Calculations on indium gallium aluminum oxide (In2GaAlO6) (Cm, no. 8) (+1.6% [010] uniaxial strain) with DFT (PBE) (remark: doubtful) yield a hole mass (harmonic mean over directions) of 4.517 m_e. Calculations on Hf3Co3GeSi2 (P-62m, no. 189) with SevenNet-0 (machine-learned potential) yield a volume of 14.8 Å³ per atom. Calculations on Hf2SeSF4 (P4/mmm) (+5.4% shear strain between [001] and [110]) with HSE06@PBE yield a theoretical band gap of 2.17 eV. With DFT (PBE), we obtain for Ba3AsPO8 (R3m, no. 160) a theoretical band gap of 4.12 eV. With WC, we obtain for indium gallium arsenide (In3GaAs4) (R3m, no. 160) a volume of 27.4 Å³ per atom. With DFT-LDA, we obtain for GaAl3P4 (Pmm2) (remark: doubtful: it includes the strain energy of another functional's geometry) a formation energy of -0.25 eV per atom. Calculations on the Li-Co-Sn compound LiCo2Sn6 (P4/mbm, no. 127) with DFT (PBE) yield a lattice constant a of 6.444 Å and a lattice constant c of 8.566 Å. With PBE+U, we obtain for sodium lithium chromium oxide (NaLi2Cr6O12) (P-3, no. 147) a largest spin moment on one atom of 2.710 μB. Calculations on Cd4Pb2SeS5 (P3m1, no. 156) with DFT (PBEsol) (remark: doubtful) yield a mean electronic relative permittivity of 7.184 and a long-wavelength refractive index (mean over directions) of 2.680. Calculations on NbSi2C3 (P3m1, no. 156) with MACE-MPA-0 (machine-learned potential) yield a lowest optical phonon at the zone centre (negative if imaginary) of 65.99 cm⁻¹. With DFT-LDA, we obtain for the Ag-Cu-Sn compound AgCu2Sn (Pmmn, no. 59) a density of states within about 0.2 eV of the Fermi level of 0.259 states/eV per atom. With DFT (PBE), we obtain for lead tin titanium oxide (Pb2SnTiO6) (P4mm, no. 99) a theoretical smallest direct gap of 2.095 eV. With DFT (PBE), we obtain for lithium tantalum niobium oxide (Li2TaNbO6) (R-3, no. 148) (-2% isotropic strain within the (10-10) plane) a lattice constant c of 13.57 Å, a density of 6.031 g/cm³, a mean distance to the nearest neighbour of 1.969 Å, a shortest distance from O to its first shell of neighbours of 1.959 Å, a longest distance from O to its first shell of neighbours of 1.994 Å and a strain normal to the (10-10) plane of 1.342 %. With DFT (PBE), we obtain for tantalum tungsten nitride (TaW2N3) (R32, no. 155) (+2% isotropic strain within the (0001) plane) a density of states within about 0.2 eV of the Fermi level of 0.488 states/eV per atom, an energy relative to the unstrained cell of 16.95 meV/atom and a mean in-plane stress, positive in tension of 12.26 GPa. Calculations on hafnium titanium oxide (HfTiO4) (P-4m2, no. 115) with r2SCAN meta-GGA yield a volume of 10.4 Å³ per atom. With PBE0, we obtain for Mn2P2S3Se3 (Cm) (-0.5% biaxial strain in the (001) plane) (remark: doubtful: the step to a band edge, which was taken from another method's bands, may not hold here) a theoretical smallest direct gap of 3.190 eV. Calculations on Li3In (Fm-3m) with DFT-LDA yield a bulk modulus of 32 GPa. Calculations on sodium antimonide (NaSb) (P4/mmm, no. 123) (-1% isotropic strain within the (001) plane) with DFT (PBEsol) yield a strain normal to the (001) plane of 0.386 %. With DFT (PBE), we obtain for PbMg2S2Se (P3m1, no. 156) a volume of 28.3 Å³ per atom. With r2SCAN+rVV10, we obtain for As (Cmce, no. 64) (at p = 2 GPa) (remark: doubtful: it relaxed to a cell whose proportions differ from the given one's by over 8%; without LO-TO splitting) a highest zone-center phonon frequency of 272 cm⁻¹. Experiment gives As (Cmce) at ambient pressure a highest zone-centre phonon of 254.5 cm⁻¹ (295 K, Raman). With DFT (PBE), we obtain for a two-dimensional crystal of In2PbGeI2 (remark: doubtful) a work function of 4.84 eV. With PET-OMAD-S (machine-learned potential), we obtain for InBAs2 (R3m, no. 160) a volume of 20.3 Å³ per atom. With DFT-LDA, we obtain for fcc Fe (Fm-3m, no. 225) (remark: not the ground state) a density of states within about 0.2 eV of the Fermi level of 1.780 states/eV per atom, a mean Fermi velocity of 3.507 10⁵ m/s and a largest spin moment on one atom of 0.000 μB. In the lab, it shows an ordered moment of 0.7 μB (fcc, for Fe, metastable fcc phase). Calculations on RbBe2BO3F2 (R32) with r2SCAN meta-GGA yield a lowest optical phonon at the zone centre (negative if imaginary) of 75.28 cm⁻¹, a mean electronic relative permittivity of 2.162, a long-wavelength refractive index (mean over directions) of 1.470 and a birefringence (extraordinary less ordinary index) of -0.071. In experiments on it, the size of the birefringence is 0.078 (at 400 nm). With DFT (PBEsol), we obtain for copper indium tungsten oxide (CuInW2O8) (P2, no. 3) (-1% [001] uniaxial strain) a volume of 11.5 Å³ per atom. Measurements on unstrained CuInW2O8 (C2/c) find a volume of 11.68 Å³/atom (diffraction). Calculations on gallium aluminum nitride (Ga4Al3N7) (R3m, no. 160) with PET-MAD-S 1.6 (machine-learned potential) yield a lowest optical phonon at the zone centre (negative if imaginary) of 75.57 cm⁻¹. With PET-OMat-S (machine-learned potential), we obtain for palladium iridium nickel germanide (Pd2IrNiGe2) (P-6m2, no. 187) (remark: without LO-TO splitting) a highest zone-center phonon frequency of 269 cm⁻¹. With RPBE, we obtain for barium ruthenium niobium oxide (Ba2RuNbO6) (P4/mmm, no. 123) (+3% isotropic strain within the (001) plane) a net magnetic moment of 0.14 μB per atom. With DFT (PBE), we obtain for SnSiO4 (Cmmm, no. 65) (at p = 8 GPa) a longest distance from Sn to its first shell of neighbours of 2.068 Å and a change in volume of -3.305 %. With AM05, we obtain for wurtzite GaSb (P63mc) (on the lattice of AlSb) a shear modulus (Hill average) of 30.65 GPa, a Young's modulus (Hill average) of 75.54 GPa, an elastic constant C11 of 92.48 GPa, an elastic constant C12 of 29.75 GPa, an elastic constant C13 of 18.32 GPa and an elastic constant C33 of 105.7 GPa. When unstrained GaSb (F-43m) is measured, the shear modulus is 34 GPa (polycrystal, 298 K) and the Young's modulus is 85 GPa (polycrystal, 298 K). Calculations on ZnLu2O4 (I4/mmm) with MACE-MPA-0 (machine-learned potential) (remark: without LO-TO splitting) yield a highest zone-center phonon frequency of 768 cm⁻¹. With r2SCAN meta-GGA, we obtain for barium zirconium vanadium sulfide (Ba2ZrVS6) (P-3m1, no. 164) a net magnetic moment of 0.00 μB per atom.